Benchmark for NpNi2 (Fd-3m)

### Net moment
| source | value | notes |
|---|---|---|
| GGA-PBEsol | 1.213 μB/atom | calculated |
| HSE06 hybrid DFT | 1.341 μB/atom | calculated |
| rVV10 | 1.297 μB/atom | calculated |
| r²SCAN+SOC | 1.235 μB/atom | calculated |
| HISS | 1.345 μB/atom | calculated |
| r2SCAN meta-GGA | 0 μB/atom | calculated |
| DFT-LDA | 1.139 μB/atom | calculated |
| measured | 0.367 μB | saturation moment per atom, Laves phase, polycrystal, 5 K, extrapolated to saturation |
| measured | 0.333 μB | saturation moment per atom, cubic Laves phase (MgCu2 type), magnetization |
| measured | 0.4 μB | saturation moment per atom |

### Lattice constant a
| source | value | notes |
|---|---|---|
| GGA-PBEsol | 6.922 Å | calculated |
| measured | 7.098 Å | Laves phase, polycrystal |

### Volume
| source | value | notes |
|---|---|---|
| GGA-PBEsol | 13.82 Å³/atom | calculated |
| r2SCAN meta-GGA | 14.89 Å³/atom | calculated |
| HISS | 15.38 Å³/atom | calculated |
| PET-OMat-S (machine-learned potential) | 14.43 Å³/atom | calculated |
| HSE06 hybrid DFT | 15.07 Å³/atom | calculated |
| rVV10 | 15.13 Å³/atom | calculated |
| measured | 14.90 Å³/atom | diffraction |